{"formula": "MoTi4N5", "sg": "R-3m", "case": "-1.5% uniaxial strain along [0001]", "xc": "DFT-PBEsol", "average DOS within approximately ±0.2 eV of the Fermi level [states/eV per atom]": 0.425, "strain-induced change in total energy [meV per atom]": 2.497, "uniaxial tensile stress (negative in compression) [GPa]": -5.471}
{"formula": "ordered LuGa0.5Al0.5O3", "sg": "R3", "xc": "DFT (LDA)", "V/N [Å^3/atom]": 10.8}
{"formula": "fluorite CeO2", "case": "+1% uniaxial strain along [110]", "xc": "PET-OMat-S (machine-learned potential)", "strain-induced change in total energy [meV per atom]": 0.638, "uniaxial tensile stress (negative in compression) [GPa]": 1.493}
{"formula": "HfSiO4", "sg": "Cmmm", "xc": "DFT-PBE", "V/N [Å^3/atom]": 10.3, "measured": "HfSiO4 (I41/amd): volume = 10.73 Å³/atom (diffraction)"}
{"formula": "TiZnPbS4", "sg": "R3m", "xc": "PBE+D3(BJ)", "heat of formation [eV/atom]": -0.81}
{"formula": "Ga2AuLi", "sg": "Fm-3m", "case": "on the lattice of LiIrGa2", "xc": "DFT (LDA)", "average DOS within approximately ±0.2 eV of the Fermi level [states/eV per atom]": 0.209, "⟨vF⟩ [10⁵ m/s]": 10.63, "elastic stiffness c11 [GPa]": 161.9, "elastic stiffness c12 [GPa]": 164.1, "elastic stiffness c44 [GPa]": 70.17}
{"formula": "NbCaO2S", "sg": "P4/mmm", "xc": "PW91", "computed band gap [eV]": 0.00}
{"formula": "WTe2", "case": "ultrathin sheet, +2% biaxial strain in its plane", "xc": "DFT-PBEsol", "electron affinity [eV]": 3.84}